{"compound": "BaSi", "space_group": "Cmcm, #63", "method": "HSE06", "computed band gap [eV]": 0.00}
{"compound": "OsPt2Sb2As2Te2", "space_group": "Pca2_1, #29", "method": "HSE06", "computed band gap [eV]": 0.23}
{"compound": "Zn3Be8GaTe12", "space_group": "P1, #1", "method": "G0W0 with spin-orbit coupling", "computed band gap [eV]": 1.28}
{"compound": "Na5Mg10In4GaTe20", "space_group": "P2_1, #4", "method": "r²SCAN+rVV10", "computed band gap [eV]": 2.35}
{"compound": "RaZn2As2", "space_group": "I4/mmm, #139", "method": "HSE06", "computed band gap [eV]": 0.43}
{"compound": "RuSO4", "space_group": "Cmcm, #63", "method": "HSE06", "computed band gap [eV]": 2.76}
{"compound": "Sr3AlSb2P", "space_group": "Cmce, #64", "method": "HSE06", "computed band gap [eV]": 1.20}
{"compound": "AgMg23W7TcO48", "space_group": "P1, #1", "method": "r²SCANh", "computed band gap [eV]": 1.69}
{"compound": "Nb2W7C8O2", "space_group": "R3m", "method": "r2SCAN", "computed band gap [eV]": 0.00}
{"compound": "In2GaAlAs4", "space_group": "R3m, #160", "method": "HSE06", "computed band gap [eV]": 0.79}
{"compound": "In2HfN2", "space_group": "P-3m1, #164", "method": "HSE06", "computed band gap [eV]": 0.91}
{"compound": "pyrochlore Tl2Ru2O7", "method": "HSE06", "computed band gap [eV]": 1.09}
{"compound": "Zn2I3Br", "space_group": "Cmc2_1, #36", "method": "HSE06", "computed band gap [eV]": 3.48}
{"compound": "AgPH2", "space_group": "I422, #97", "method": "HSE06", "computed band gap [eV]": 2.24}
{"compound": "B3 MgTe", "method": "HSE06", "computed band gap [eV]": 3.33, "lab value": "band gap = 3.4 eV (zincblende, direct, low temperature)"}
{"compound": "Sr2InSb2F", "space_group": "P42/mcm", "method": "HSE06", "computed band gap [eV]": 1.38}
{"compound": "RbCa23BiZr3O32", "space_group": "Cm, #8", "method": "r²SCAN0", "computed band gap [eV]": 5.06}
{"compound": "HgTiO3", "space_group": "P-1, #2", "method": "HSE06", "computed band gap [eV]": 3.26}
{"compound": "Li5Ni8Cu3Bi8", "space_group": "R-3m", "method": "r²SCAN+rVV10", "computed band gap [eV]": 0.00}
{"compound": "CuPt-ordered InGaAs2", "space_group": "R3m", "method": "HSE06", "computed band gap [eV]": 0.49, "lab value": "Ga0.5In0.5As (alloy, F-43m): band gap = 0.72 eV (polycrystal, 300 K, direct, n = 5e16 to 2.5e18 cm-3, photoconductivity)"}
{"compound": "URu2Si2", "space_group": "I4/mmm", "method": "r2SCAN", "computed band gap [eV]": 0.00, "lab value": "band gap = 0 eV (a metal, no gap)"}
{"compound": "BeSiN2", "space_group": "P4_12_12, #92", "method": "GW (G0W0@r²SCAN)", "computed band gap [eV]": 7.32}
{"compound": "HgZn3Ga4As4Te4", "space_group": "Pm, #6", "method": "G0W0 with spin-orbit coupling", "computed band gap [eV]": 1.11}
{"compound": "Li3AlSb2", "space_group": "Cmce, #64", "method": "HSE06 with spin-orbit coupling", "computed band gap [eV]": 1.15}
{"compound": "Th2SiC", "space_group": "P63/mmc", "method": "HSE06", "computed band gap [eV]": 0.00}
{"compound": "Li2VCl6", "space_group": "R-3, #148", "method": "HSE06", "computed band gap [eV]": 2.25}
{"compound": "NdAgTi2O6", "space_group": "Pmc21", "method": "r2SCAN", "remark": "4f levels left out", "computed band gap [eV]": 2.49}
{"compound": "HfZr2N3", "space_group": "I4/mmm, #139", "method": "r²SCAN+rVV10", "computed band gap [eV]": 0.00}
{"compound": "KNaMgSnSe4", "space_group": "P2/c", "method": "HSE06", "computed band gap [eV]": 1.64}
{"compound": "PbAl2O4", "space_group": "Cmcm, #63", "method": "HSE06", "computed band gap [eV]": 4.45}
{"compound": "Zn2GaGeSiAs5", "space_group": "C222_1, #20", "method": "G0W0 with spin-orbit coupling", "computed band gap [eV]": 1.50}
{"compound": "LuCoScSbI2", "space_group": "R3m", "method": "HSE06", "computed band gap [eV]": 1.08}